DFT results

compound	space group	case	theory	remark	result	experiment
ZrGeO4	I41/a	-	r2SCAN+D4	-	bulk modulus 232 GPa	bulk modulus = 238 GPa
USi₃	Pm3̄m	-	PBE0	in its own antiferromagnetic order	net spin moment 0.0 Bohr magnetons per atom	-
SrGa₂O₄	P2₁/c	-	revPBE	-	high-frequency dielectric constant ε∞ 3.36	-
zinc-blende ZnS	-	-	vdW-DF-cx	without LO-TO splitting	maximum zone-center phonon frequency (no LO-TO splitting) 276 1/cm	highest zone-centre phonon = 278 cm⁻¹ (at 16 K, by Raman scattering)
Eu3Fe5O12	Ia-3d	-	r2SCAN0	-	volume 12 Å^3/atom	volume = 12.20 Å³/atom (diffraction)
wurtzite CdS	P63mc	-	HSE06	the highest of several in any direction	wavenumber of the LO mode at the zone centre 297 1/cm	zone-centre LO phonon = 304 cm⁻¹ (wurtzite)
CdCl2-type NiI₂	R3̄m	-	r2SCAN+U+rVV10	-	calculated VBM–CBM gap 1.6 eV	band gap = 1.58 eV (7 K, photocurrent spectroscopy)
GdAg₂	I4/mmm	-	r2SCAN+D3	-	E_form -0.2 eV per atom	-
TlCr₅Se₈	C2/m	-	r2SCAN	-	unit-cell edge length a 18.954 Å; b-axis length 3.667 Å; unit cell dimension c 9.091 Å; ∠(a, c) 105.28 °	a = 18.699, b = 3.594, c = 8.942 Å (diffraction, on the paper's own axes)
hcp Re	P6₃/mmc	-	vdW-DF3-opt2	-	unit-cell edge length a 2.764 Å; unit cell dimension c 4.459 Å	a = 2.76 Å (hexagonal)
Co2B	I4/mcm	-	r2SCAN+D4	-	net spin moment 0.9 Bohr magnetons per atom	saturation moment per atom = 0.507 μB (Al2Cu type, bulk magnetic measurements)
Li₂MoO₄	R3̄	-	r2SCAN+rVV10	-	volume 13 Å^3/atom	volume = 13.49 Å³/atom (150 K, diffraction)
cubic EuTiO₃	-	-	revPBE+D3	in its own antiferromagnetic order	net spin moment 0.0 Bohr magnetons per atom	EuTiO3 (perovskite, slightly tetragonal at low temperature, I4/mcm): saturation moment per atom = 1.346 μB (powder, SQUID magnetometry)
Fe2SiO4	Pnma	-	HSEsol	-	unit-cell edge length a 10.357 Å; b-axis length 6.026 Å; unit cell dimension c 4.783 Å	a = 10.488, b = 6.098, c = 4.822 Å (neutron powder diffraction, on the paper's own axes)
La₂O₂(SO₄)	C2/c	-	vdW-DF2	-	speed of sound for longitudinal waves 5.40 km s⁻¹; shear wave velocity 2.73 km s⁻¹; θD 371 K	Debye temperature = 360 K (powder, calorimetric, common value for Y, La and Eu compounds, +/-50 K, heat-pulse calorimetry)
hexagonal MnPtGa	P6₃/mmc	-	OFR2	in its own antiferromagnetic order	net spin moment 0.0 Bohr magnetons per atom	net moment = 1.1 μB/atom (saturated by a field of about 0.5 T along c, from 2 to 50 K, by magnetometry, on a single crystal)
orthorhombic LaFeO₃	-	-	r2SCAN+D4	-	volume 12 Å^3/atom	volume = 12.11 Å³/atom (diffraction)
SbSBr	Pnma	-	vdW-DF2	-	calculated lowest direct bandgap 1.72 eV	band gap = 2.2 eV (single crystal, photoconductivity spectrum)
BiPS₄	Ibca	on the r2SCAN+rVV10 structure	HSE06 with spin-orbit coupling	-	calculated lowest direct bandgap 1.87 eV	-
hausmannite (Mn₃O₄)	-	-	PBE+U	-	ω_max(Γ) with LO-TO splitting 653 1/cm	-
CoNb₂O₆	Pbcn	-	r2SCAN+D3, with HSE06's ε∞	-	total (electronic + ionic) dielectric constant 24	static permittivity = 22 (ceramic, at 6.7 GHz)
HgTe	F4̄3m	-	r2SCAN+D3	-	E_form -0.2 eV per atom	formation enthalpy = -33.89 kJ/mol
Co₂TiSi	Fm3̄m	-	LAK	-	net spin moment 0.5 Bohr magnetons per atom	saturation moment per atom = 0.49 μB (L2_1)
defect chalcopyrite ZnGa2Se4	I-4	-	rev-vdW-DF2	-	volume 24 Å^3/atom	-